Calculated properties

We ran PBE on BaSrRu2O6 [Imm2] (+2.25% shear strain between [001] and [100]) and found that its net magnetic moment is 0.38 μB per atom. When hexagonal Al2SbCl [P-6m2] is calculated with PBE (remark: doubtful: it includes the strain energy of another functional's geometry), the formation energy is -0.06 eV per atom. We ran GFN1-xTB (tight binding) on TaMo3S4Se4 [P3m1] (+2% biaxial strain in the (0001) plane) (remark: doubtful: it relaxed to a cell whose proportions differ from the given one's by over 8%) and found that its density of states within about 0.4 eV of the Fermi level is 0.282 states/eV per atom, its energy relative to the unstrained cell is 8.042 meV/atom and its mean in-plane stress, positive in tension is 3.278 GPa. When rhombohedral NbLiO3 [R3m] is calculated with PBEsol (remark: without LO-TO splitting), the highest zone-center phonon frequency is 697 cm⁻¹. When NbLiO3 (R-3) is measured, the highest zone-centre phonon is 738 cm⁻¹ (powder, Raman scattering). When trigonal Mg2GeO4 [P-3m1] is calculated with PBEsol, the mean electron effective mass is 0.37 electron masses. When tetragonal Rb2BrCl [P4/mmm] (on the lattice of Cs2BrCl) is calculated with GW (G0W0 from LDA), the calculated smallest direct gap is 6.457 eV. When tetragonal HfLaKO4 [P4/nmm] is calculated with r2SCAN, the bulk modulus is 97 GPa. We ran PBE+D3(BJ) on orthorhombic Mo3NbS8 [Imm2] (+0.8% biaxial strain in the (010) plane) and found that its volume is 17.8 Å³ per atom. We ran r2SCAN on orthorhombic ZrSi2O6 [C222] (+2.4% biaxial strain in the (001) plane) and found that its energy relative to the unstrained cell is 6.089 meV/atom and its mean in-plane stress, positive in tension is 2.446 GPa. When orthorhombic NbCr3Ta2C6 [Pmmm] (+1.5% uniaxial strain along [010]) is calculated with PBEsol, the lattice constant a is 3.052 Å, the lattice constant b is 4.353 Å, the lattice constant c is 9.154 Å, the density is 9.323 g/cm³, the mean distance to the nearest neighbour is 2.154 Å and the shortest distance from Nb to its first shell of neighbours is 2.165 Å. When monoclinic Mo3WS4Te4 [Pm] (+1.5% biaxial strain in the (001) plane) is calculated with PBE+D3(BJ), the density of states within about 0.4 eV of the Fermi level is 0.360 states/eV per atom, the energy relative to the unstrained cell is 5.425 meV/atom and the mean in-plane stress, positive in tension is 2.810 GPa. We ran PBE on orthorhombic VTlCs4P4 [I222] and found that its formation energy is -0.46 eV per atom. When monoclinic In2NAs [Pm] is calculated with PBEsol, the density is 6.249 g/cm³, the mean distance to the nearest neighbour is 2.308 Å, the lattice constant a is 6.720 Å, the lattice constant b is 3.881 Å, the lattice constant c is 12.98 Å and the β of the conventional cell is 90.44 °. We ran LDA on trigonal Sn2CuAu [P-3m1] (+1.6% biaxial strain in the (0001) plane, other dimensions held) and found that its density of states within about 0.2 eV of the Fermi level is 0.319 states/eV per atom, its mean Fermi velocity is 11.54 10⁵ m/s, its energy relative to the unstrained cell is 7.291 meV/atom and its mean in-plane stress, positive in tension is 3.372 GPa. We ran AM05 on Pd2Ni6GeSi3 [Pm] (remark: doubtful: it includes the strain energy of another functional's geometry) and found that its formation energy is -0.57 eV per atom. We ran SevenNet-0 (machine-learned potential) on A15 V3Si [Pm-3n] (+1% biaxial strain in the (001) plane) and found that its energy relative to the unstrained cell is 2.045 meV/atom and its mean in-plane stress, positive in tension is 2.464 GPa. When monoclinic Y4N3F3 [P2/m] is calculated with PBE, the lattice constant a is 6.356 Å, the lattice constant b is 3.689 Å, the lattice constant c is 6.600 Å, the density is 4.878 g/cm³, the mean distance to the nearest neighbour is 2.258 Å and the β of the conventional cell is 90.77 °. When hexagonal YbC6 [P6_3/mmc] (-2.25% biaxial strain in the (0001) plane) is calculated with r2SCAN, the density of states within about 0.4 eV of the Fermi level is 0.309 states/eV per atom, the energy relative to the unstrained cell is 26.89 meV/atom and the mean in-plane stress, positive in tension is -19.25 GPa. When trigonal ScBiPI [P3m1] is calculated with LDA, the calculated band gap is 0.00 eV. We ran GFN1-xTB (tight binding) on Sn2Si3Ge5 [C2] and found that its volume is 24.7 Å³ per atom. When 21R-SiC (+3% uniaxial strain along [0001]) is calculated with PBEsol, the lattice constant a is 3.073 Å, the lattice constant c is 54.48 Å, the density is 3.138 g/cm³, the mean distance to the nearest neighbour is 1.893 Å, the shortest distance from Si to its first shell of neighbours is 1.893 Å and the longest distance from Si to its first shell of neighbours is 1.938 Å. Experiment gives unstrained SiC (21R, R3m) a = 3.073, c = 52.78 Å (300 K). Experiment gives unstrained SiC (4H, P63mc) a density of 3.21 g/cm³. We ran PBEsol on rhombohedral TaSiC2 [R3m] and found that its elastic constant C13 is 109.2 GPa, its elastic constant C33 is 400.4 GPa, its elastic constant C44 is 50.02 GPa, its Poisson's ratio (Hill average) is 0.307, its longitudinal speed of sound in a polycrystal is 6.467 km/s and its transverse speed of sound in a polycrystal is 3.414 km/s. We ran revPBE on cubic Rb [Im-3m] and found that its calculated band gap is 0.00 eV. In the lab, Rb (Im-3m) shows a band gap of 0 eV (a metal, no gap). When tetragonal GaCd2CuS4 [I-42m] is calculated with PET-MAD-S 1.6 (machine-learned potential), the lowest optical phonon at the zone centre (negative if imaginary) is 61.14 cm⁻¹. We ran HSE06@PBE on trigonal Bi4SnTe7 [P-3m1] (remark: doubtful: the step to a band edge, which was taken from another method's bands, may not hold here) and found that its calculated band gap is 0.56 eV. We ran PET-OMat-S (machine-learned potential) on hexagonal MnSe [P6_3/mmc] (remark: not the ground state; without LO-TO splitting) and found that its highest zone-center phonon frequency is 185 cm⁻¹. When HfSiO4 [P-421m] is calculated with PBEsol, the formation energy is -3.08 eV per atom. When HfSiO4 (hafnon (zircon structure), I41/amd) is measured, the formation enthalpy is -2050.6 kJ/mol (298 K, drop solution calorimetry). We ran revPBE+D3(BJ) on monoclinic AlGaO3 [Cm] (+2% biaxial strain in the (100) plane) and found that its calculated band gap is 2.85 eV. Measurements on AlGaO3 (alloy, R-3c) find a band gap of 6.45 eV (film, XPS energy-loss onset). We ran PET-OMat-S (machine-learned potential) on tetragonal Al2RhRu [P4/mmm] and found that its bulk modulus is 195 GPa. We ran PBEsol on orthorhombic PdCo3RuSi10 [Imm2] and found that its density of states within about 0.4 eV of the Fermi level is 0.379 states/eV per atom. We ran PBEsol on orthorhombic Zn3HgSe2Te2 [Pmm2] (+1.5% uniaxial strain along [100]) and found that its lowest optical phonon at the zone centre (negative if imaginary) is 24.39 cm⁻¹. We ran GFN1-xTB (tight binding) on hexagonal InN [P-6m2] and found that its energy relative to the wurtzite structure is 390.6 meV/atom.